DFT results

SCAN gives Mo3ReSe8 (Pmm2) (remark: doubtful: it includes the strain energy of another functional's geometry) a formation energy of -0.5 eV/atom. PET-OMAD-S (machine-learned potential) gives ordered Hf0.5Ti1.5CN (Pmm2) a formation energy of -1.5 eV/atom. revPBE+D3(BJ) gives AgBiSe2 (silver bismuth selenide) (P4/mmm) a formation energy of -0.2 eV/atom. In experiments on AgBiSe2 (P-3m1), the formation enthalpy is -94.1 kJ/mol (298 K, EMF). SevenNet-0 (machine-learned potential) gives low-cristobalite AlPO4 (C2221) a formation energy of -2.7 eV/atom. Measurements on AlPO4 (hexagonal, P3121) find a formation enthalpy of -1734 kJ/mol (298.15 K). MACE-MPA-0 (machine-learned potential) gives BP (Fmm2) (remark: doubtful: it includes the strain energy of another functional's geometry) a formation energy of 0.0 eV/atom. In experiments on BP (phase not stated), the formation enthalpy is -0.598 eV/atom (298 K, crystalline, fluorine bomb calorimetry). DFT (PBE) predicts that AlGa2N2As (I-4m2) has a formation energy of -0.4 eV/atom. SevenNet-0 (machine-learned potential) gives Ba2SrTi3O9 (barium strontium titanium oxide) (Cmmm) a formation energy of -3.1 eV/atom. PBE+D3(BJ) gives WSSe (P3m1) a formation energy of -0.7 eV/atom. DFT (r2SCAN) predicts that GeSe2 (Pa-3) (remark: doubtful: it includes the strain energy of another functional's geometry) has a formation energy of 0.0 eV/atom. When GeSe2 (P21/c) is measured, the formation enthalpy is -102 kJ/mol (by combustion calorimetry in fluorine). DFT (PBE) gives ordered GaP0.5As0.5 (Cm) a formation energy of -0.4 eV/atom. DFT (PBEsol) gives ordered Pt2Si0.5Ge0.5 (P-6m2) a formation energy of -0.4 eV/atom. RPBE predicts that stannite Cu2MnSnS4 (I-42m) (remark: doubtful: it includes the strain energy of another functional's geometry) has a formation energy of -0.3 eV/atom. PET-OMat-S (machine-learned potential) gives ordered Si1.5Sn0.25Ge0.25C (P1) a formation energy of 0.2 eV/atom. DFT (r2SCAN) gives RuCo2Ni (P4/mmm) (remark: not the ground state; doubtful: it includes the strain energy of another functional's geometry) a formation energy of 0.2 eV/atom. DFT (PBE) predicts that Zn4SnS3Se2 (R3m) has a formation energy of -0.6 eV/atom. LAK gives the Ta-Ru-Co compound Ta2Ru3Co3 (Pmmm) a formation energy of 0.0 eV/atom. PBEsol+D3(BJ) gives Ba2CsPI2 (P-6m2) a formation energy of -1.6 eV/atom. DFT (PBE) predicts that HfPtSi (hafnium platinum silicide) (Pnma) has a formation energy of -1.1 eV/atom. SevenNet-0 (machine-learned potential) gives Sn4C3Ge (R3m) (remark: doubtful: it includes the strain energy of another functional's geometry) a formation energy of 0.8 eV/atom. DFT (PBE) gives ordered In0.25Ga0.25Al0.5Sb (P1) (ordered, space group P1, 58% unlike pairs) (remark: doubtful: it includes the strain energy of another functional's geometry) a formation energy of -0.2 eV/atom. rSCAN predicts that D019 SnV3 (remark: doubtful: it includes the strain energy of another functional's geometry) has a formation energy of -0.1 eV/atom. In experiments on SnV3 (cubic, Pm-3n), the formation enthalpy is -66.9 kJ/mol (298 K). WC gives Nb2BiAsS4 (P-3m1) (remark: doubtful: it includes the strain energy of another functional's geometry) a formation energy of -0.9 eV/atom. DFT (PBE) predicts that NaNbO3 (sodium niobium oxide) (Pm-3m) (remark: doubtful: it includes the strain energy of another functional's geometry) has a formation energy of -2.5 eV/atom. Experimentally, NaNbO3 (Pbcm) has a formation enthalpy of -1315.9 kJ/mol (298 K). DFT (r2SCAN) gives CoPdGe2 (cobalt palladium germanide) (P21) (remark: doubtful: it includes the strain energy of another functional's geometry) a formation energy of -0.1 eV/atom.